ordered Hf0.25Zr0.75Si2 (C222, orthorhombic)
functional: PET-MAD-S 1.6 (machine-learned potential)
remark: without LO-TO splitting
highest zone-center phonon: 353 cm-1

Ba3O9Sn2Zr (P-3m1, trigonal)
functional: SevenNet-l3i5 (machine-learned potential)
elastic constant C44: 90.70 GPa

Ca2O6SnTi (P4/mmm, tetragonal)
functional: DFT-PBEsol
lattice constant a: 3.944 Å
lattice constant c: 7.854 Å
density: 4.659 g/cm³
mean distance to the nearest neighbour: 2.094 Å

AlW (Cmmm, orthorhombic)
functional: DFT (LDA)
volume: 14.8 Å³/atom

Sb2Se2Te, sheet, +1.6% biaxial strain in its plane
functional: GLLB-SC
hole mass (harmonic mean over directions): 0.517 m_e

Sr3Co2O5Br2 (I4/mmm)
functional: DFT (r2SCAN)
density of states within about 0.4 eV of the Fermi level: 0.460 states/eV per atom
spin polarisation near the Fermi level: -63.19 %
largest spin moment on one atom: 2.680 μB

Hf2Zr2VN5 (R-3m)
functional: PET-OMat-S (machine-learned potential)
volume: 11.4 Å³/atom

MoPdSi (F-43m)
functional: DFT-PBE
density of states within about 0.2 eV of the Fermi level: 0.748 states/eV per atom
mean Fermi velocity: 1.934 10⁵ m/s
spin polarisation near the Fermi level: 52.20 %
elastic constant C11: 148.2 GPa
elastic constant C12: 159.9 GPa
elastic constant C44: 16.05 GPa

InP
functional: RPBE
calculated band gap: 0.82 eV
lab value: band gap 1.34 eV (zinc blende, 300 K)

MoReS4 (Pmma), +1.5% uniaxial strain along [010]
functional: DFT-PBE
density of states within about 0.4 eV of the Fermi level: 0.439 states/eV per atom

C4Si3V (P3m1, trigonal)
functional: DFT-PBEsol
density of states within about 0.4 eV of the Fermi level: 0.194 states/eV per atom

CoNi2Si2 (I4/mmm, tetragonal), pressurized to 3 GPa
functional: DFT-PBE
calculated band gap: 0.00 eV

simple cubic Bi
functional: DFT (r2SCAN)
density: 10.10 g/cm³
mean distance to the nearest neighbour: 3.251 Å
lattice constant a: 3.251 Å
mean distance from the Bi site to its 6 nearest neighbours: 3.251 Å
lab value: Bi (R-3m): density 9.78 g/cm³

ZrWP2O2 (Cm)
functional: DFT-PBE
lattice constant a: 17.06 Å
lattice constant b: 3.753 Å
lattice constant c: 7.374 Å
density: 5.396 g/cm³
mean distance to the nearest neighbour: 2.082 Å
β of the conventional cell: 105.8 °

CsGe3P3 (Pmc21, orthorhombic)
functional: DFT-PBEsol
remark: doubtful: it includes the strain energy of another functional's geometry
formation energy: -0.20 eV/atom

zinc-blende Si0.5Sn0.5, ε_[111] = +2%, uniaxial
functional: rSCAN
calculated smallest direct gap: 0.740 eV

Ge5Si9 (R3m, rhombohedral), under biaxial strain of +1% in the (10-10) plane, other dimensions fixed
functional: PET-MAD-S 1.6 (machine-learned potential)
energy relative to the unstrained cell: 2.558 meV/atom
mean in-plane stress, positive in tension: 1.896 GPa

ordered ZnS0.5Se0.5 (P-4m2, tetragonal)
functional: GLLB-SC
calculated smallest direct gap: 2.886 eV

SSeZr (C2/m, monoclinic)
functional: HSE06@PBE
calculated band gap: 1.21 eV
lab value: SSeZr (alloy, P-3m1): band gap 1.32 eV (optical absorption)

BiNi2SbY2 (R3m, rhombohedral), under biaxial strain of +3% in the (0001) plane, other dimensions fixed
functional: DFT-PBEsol
mean distance to the nearest neighbour: 2.725 Å
shortest distance from Y to its first shell of neighbours: 2.695 Å
longest distance from Y to its first shell of neighbours: 3.256 Å

ordered Hg0.5Zn0.5S (P3m1, trigonal), ε_biax = -1% in the (10-10) plane
functional: Stillinger-Weber (force field)
volume: 22.1 Å³/atom

CHfNZr (Cm, monoclinic)
functional: rev-vdW-DF2
remark: doubtful: it includes the strain energy of another functional's geometry
formation energy: -1.54 eV/atom

MoTaW2 (Cmm2)
functional: WC
density of states within about 0.2 eV of the Fermi level: 0.389 states/eV per atom
mean Fermi velocity: 7.393 10⁵ m/s

KYIn2Sb2 (Pmm2), at 3 GPa
functional: DFT (LDA)
volume: 25.5 Å³/atom